{"formula": "vanadium pentoxide", "sg": "I4/m", "xc": "r2SCAN", "average volume per atom [Å^3/atom]": 17, "experiment": "V2O5 (Pmmn): volume 12.65 Å³/atom (diffraction)"}
{"formula": "π-germanium monosulfide", "xc": "HSE06", "calculated Eg (direct) [eV]": 1.99, "calculated band gap in the presence of spin-orbit coupling [eV]": 1.98, "experiment": "GeS (Pnma): smallest direct gap 1.6 eV (single crystal, room-temperature absorption); GeS (phase not stated): band gap 1.65 eV (indirect, bulk)"}
{"formula": "CsGeOF", "sg": "Pna2_1", "case": "Ga_Ge", "xc": "derived from HSE06, and from the study of a defect (r2SCAN, against HSE06's band edges)", "ΔE between dopant acceptor level EA and nearest band edge [eV]": 1.89}
{"formula": "NaBa4Lu3H6O6", "sg": "R-3", "xc": "r2SCAN", "calculated density [g/cm³]": 6.21, "formation energy with respect to competing phases [meV atom⁻¹]": 9, "cohesive energy per atom [eV atom⁻¹]": 4.81}